Computed values

monoclinic BiSb3SeTe5 (Cm), (001) biaxial strain, ε = -3%; PET-MAD-S 1.6+D3(BJ) (machine-learned potential); volume 31.4 Å³ per atom
cubic TiNbRuAl (F-43m); MACE-MPA-0 (machine-learned potential); volume 16.1 Å³ per atom
Na3PaF8 (I4/mmm), -1.2% uniaxial strain along [001]; SevenNet-l3i5 (machine-learned potential); volume 13.9 Å³ per atom [experiment: unstrained Na3PaF8 (I4/mmm): volume = 13.38 Å³/atom (100 K, diffraction)]
LaPt2B2C (I4/mmm); SevenNet-l3i5 (machine-learned potential); volume 13.7 Å³ per atom